[PBEsol] NbSi3C2Ge2 (P3m1) (remark: doubtful: it includes the strain energy of another functional's geometry): E_f = 0.19 eV/atom
[SCAN] ScKSiO4 (P63): E_f = -3.15 eV/atom
[PBE] RuAgK2F6 (Fm-3m) (remark: doubtful: it includes the strain energy of another functional's geometry): E_f = -1.95 eV/atom
[PET-OMAD-S (machine-learned potential)] OsPbPAs (P3m1): E_f = 0.25 eV/atom
[PBE] Zr2Hf3C4N (Cm) (remark: doubtful: it includes the strain energy of another functional's geometry): E_f = -1.24 eV/atom
[PBE] RuCrB (Pmma): E_f = -0.23 eV/atom
[PBE] InAg7O4 (P2/m) (remark: doubtful: it includes the strain energy of another functional's geometry): E_f = -0.16 eV/atom
[PBEsol] CuBa2TeSe6 (I4/m): E_f = -0.83 eV/atom
[PBE] MnCo2Ge (Fm-3m): E_f = -0.26 eV/atom; vs observed: formation enthalpy -127 kJ/mol (give or take 0.031, at 298 K, by direct synthesis calorimetry)
[rSCAN] Cu2MoTi (P4mm) (remark: doubtful: it includes the strain energy of another functional's geometry): E_f = 0.11 eV/atom
[r2SCAN+rVV10] Nb4AsP3 (P1) (remark: doubtful: it includes the strain energy of another functional's geometry): E_f = -1.04 eV/atom
[PBE+D3(BJ)] ordered Ta0.25Nb0.75S1.75Te0.25 (Cm): E_f = -1.07 eV/atom
[SevenNet-0 (machine-learned potential)] Li2CO3 (C2/m): E_f = -1.85 eV/atom; vs observed: Li2CO3 (C2/c): formation enthalpy -1215.9 kJ/mol, or -2.1003 eV/atom (298 K)
[PET-OMat-S (machine-learned potential)] NbZrN2 (R-3m): E_f = -1.39 eV/atom
[PBE] VNbTi2O8 (Pmmm) (remark: doubtful: it includes the strain energy of another functional's geometry): E_f = -2.79 eV/atom
[SevenNet-l3i5 (machine-learned potential)] ordered Si0.5Sn0.5 (F-43m): E_f = 0.16 eV/atom
[PBEsol] ordered Sn0.5Ge0.5O2 (P-421m) (remark: doubtful: it includes the strain energy of another functional's geometry): E_f = -1.72 eV/atom
[PBE+D3(BJ)] ordered Sb2S1.5Se1.5 (Pm): E_f = -0.32 eV/atom
[PBE] CrK3F7 (P4/mbm), FM: E_f = -2.73 eV/atom
[PET-OMat-S (machine-learned potential)] Sn2Hf4CN (P-3m1): E_f = -0.94 eV/atom
[PBEsol] theta-CuAl2 (I4/mcm): E_f = -0.18 eV/atom; vs observed: formation enthalpy -40.2 kJ/mol (θ)
[PBE+D3(BJ)] wurtzite InP (P63mc): E_f = -0.18 eV/atom; vs observed: InP (F-43m): formation enthalpy -75 kJ/mol (298 K, thermochemical tables)
[PET-OMAD-S (machine-learned potential)] TlInPt (F-43m): E_f = -0.23 eV/atom
[SCAN] Pd2BaCSe (P4mm) (remark: doubtful: it includes the strain energy of another functional's geometry): E_f = -0.24 eV/atom
[LDA] ordered Si0.5Ge0.5 (Imm2): E_f = 0.01 eV/atom
[PBEsol] ordered SnS0.6Se0.4 (R-3m): E_f = -0.45 eV/atom
[PET-OMat-S (machine-learned potential)] Ga3PAsSb (Cm): E_f = -0.24 eV/atom
[PBE+U] Mn2FeAs2O8 (P21/c): E_f = -1.86 eV/atom
[PET-OMAD-S (machine-learned potential)] ZrMo3Se5Te3 (P3m1) (remark: doubtful: it includes the strain energy of another functional's geometry): E_f = -0.52 eV/atom
[SevenNet-l3i5 (machine-learned potential)] ordered Hf0.5Zr0.25Ti0.25S2 (P-42m): E_f = -1.26 eV/atom
[r2SCAN] SnSi2Ge3 (I-4m2) (remark: doubtful: it includes the strain energy of another functional's geometry): E_f = 0.07 eV/atom
[PBE+rVV10L] SnCdO3 (C2/m) (remark: doubtful: it includes the strain energy of another functional's geometry): E_f = -1.43 eV/atom